compound; space group; system; method; remark; result; experiment
LuYSe2F2; R-3m, rhombohedral; ε_biax = +1.6% in the (0001) plane; MACE-MPA-0 (machine-learned potential); -; "energy relative to the unstrained structure 5.264 meV/atom; mean in-plane stress (negative in compression) 2.425 GPa"; -
indium pyrosilicate; C2/m, monoclinic; -1.2% [100] uniaxial strain; PBEsol; -; "energy relative to the unstrained structure 1.097 meV/atom; uniaxial stress (tension positive) -2.265 GPa"; -
Ba2ZrTiO6; P4/mmm; +2.4% biaxial strain in the (001) plane; MACE-MPA-0 (machine-learned potential); -; volume per atom 14.7 Å^3/atom; -
TiMoRu3Co3; P4mm; -; PBEsol; -; volume per atom 12.5 Å^3/atom; -
Sn3ZrS4Se4; P3m1, trigonal; ε_biax = +1.2% in the (0001) plane; PET-MAD-S 1.6+D3(BJ) (machine-learned potential); -; "energy relative to the unstrained structure 3.109 meV/atom; mean in-plane stress (negative in compression) 1.681 GPa"; -
ZnEuSiSe4; Ama2, orthorhombic; ε_biax = +0.5% in the (010) plane; LDA; -; "highest spin magnetic moment among all atomic sites 6.630 μ_B; energy relative to the unstrained structure 0.217 meV/atom; mean in-plane stress (negative in compression) 0.370 GPa"; -
CoFeB2; P21/m, monoclinic; -; LDA; -; "electronic density of states near the Fermi level (within about 0.2 eV) 0.697 states/eV per atom; spin polarisation of the electronic states near the Fermi level -66.45 %; highest spin magnetic moment among all atomic sites 0.959 μ_B"; -
CsBrF; I4/mmm, tetragonal; ε_biax = -0.75% in the (001) plane; PBEsol; -; strain perpendicular to the (001) plane 0.340 %; -
α-caustic soda; Cmcm, orthorhombic; under 3 GPa pressure; PBE+D3; -; volume per atom 9.5 Å^3/atom; NaOH (P21/m) at ambient pressure: volume 10.98 Å³/atom (diffraction)
NaLiS2; P63/mmc; -; SevenNet-l3i5 (machine-learned potential); without LO-TO splitting; ω_max(Γ) 373 1/cm; -
ReMoC2Te2; P2/m, monoclinic; -; PBE; -; volume per atom 18.0 Å^3/atom; -
ZrHfC2; P4/mmm, tetragonal; -1.5% [100] uniaxial strain; rSCAN; -; theoretical band gap 0.00 eV; -
TiP2S6; Fdd2, orthorhombic; -; PBEsol; -; "length of lattice vector a 7.792 Å; length of lattice vector b 11.31 Å; unit-cell parameter c 21.02 Å; density 2.167 g cm⁻³; average nearest-neighbor distance ⟨d_NN⟩ 2.072 Å"; a = 7.44, b = 10.842, c = 21.535 Å (diffraction, on the paper's own axes)
CoNi4Si10; Immm; -2% biaxial strain in the (100) plane; PBEsol; -; theoretical band gap 0.00 eV; -
Pd3Co; C2/c; -; r2SCAN; -; average distance from the Co site to its 12 nearest neighbors 2.716 Å; -
Cu2Zn; I4/mmm, tetragonal; -; vdW-DF-C09; doubtful: it relaxed to a cell whose proportions differ from the given one's by over 8%; volume per atom 11.9 Å^3/atom; -
Zr2PbBaO6; Pmm2, orthorhombic; -; HSE06@PBE; -; theoretical lowest direct band-gap energy E_dir 4.993 eV; -
manganous chloride; C2/m, monoclinic; +2.25% shear, axes [100] and [010]; PBEsol; -; highest spin magnetic moment among all atomic sites 4.300 μ_B; -
MgCdZn4O6; P2/m; -; PBEsol; -; "VRH shear modulus G 63.40 GPa; aggregate Young's modulus Y (VRH) 169.5 GPa; Poisson's ratio from the Hill-averaged bulk and shear moduli 0.337; aggregate compressional wave velocity V_P 6.221 km/s; polycrystalline shear wave velocity 3.086 km/s"; -
W4S5Se3; Cm, monoclinic; Cm ordering, 45% unlike pairs; LAK; doubtful: it includes the strain energy of another functional's geometry; formation energy from the elements -0.71 eV/atom; -
TiZrMn2O6; R3, rhombohedral; -; PBE+U; -; net magnetization 0.00 μ_B/atom; -
AlGa3N4; P-43m, cubic; +3% (110) biaxial strain, out-of-plane dimension fixed; PBE; -; theoretical band gap 1.51 eV; Al0.25Ga0.75N (alloy): optical gap 4.2 eV (film, nanostructure, 10 K, approximate absorption edge, waveguide layer in GaN quantum dot heterostructure, photoluminescence excitation)
NaNbO3; R3m; -; PET-MAD-S 1.6 (machine-learned potential); -; volume per atom 12.4 Å^3/atom; NaNbO3 (Pbcm): volume 11.88 Å³/atom (diffraction)
MoCrCN; P3m1, trigonal; -; PBE+rVV10L; -; net magnetization 0.19 μ_B/atom; -
Pb2BiTaO6; Amm2; -1.5% biaxial strain in the (001) plane; PBEsol; -; "energy relative to the unstrained structure 3.102 meV/atom; mean in-plane stress (negative in compression) -1.959 GPa"; -
Ni6Pt2GeSi7; Pm, monoclinic; under 5 GPa pressure; PBE; -; "maximum first-shell bond length around nickel 2.821 Å; change in cell volume -2.828 %"; -
MoTaS4; -; freestanding sheet, in-plane ε_xx = ε_yy = +4.5%; PBEsol; -; electronic density of states near the Fermi level (within about 0.2 eV) 0.397 states/eV per atom; -
zinc-blende indium monoantimonide; -; +2% [001] uniaxial strain; PBE; -; "energy relative to the unstrained structure 1.382 meV/atom; uniaxial stress (tension positive) 0.742 GPa"; -
TaK3O8; I-42m, tetragonal; +1.5% (001) biaxial strain, out-of-plane dimension fixed; PBEsol; -; theoretical band gap 3.25 eV; -
Rh2O3(II)-type gallium sesquioxide; -; -; r2SCAN; doubtful; hole effective mass (harmonic mean over directions) 1.970 m_e; -
Ga6AsSb5; Cm, monoclinic; ε_biax = +1% in the (001) plane; PBEsol; -; volume per atom 27.9 Å^3/atom; -
lonsdaleite (C); P63/mmc; -; PBEsol; -; hole effective mass (harmonic mean over directions) 0.456 m_e; C (diamond, Fd-3m): hole mass 1.1 m_e (single crystal, 1e+16 carriers per cm³, 300 K, type IIb, p-type, optical)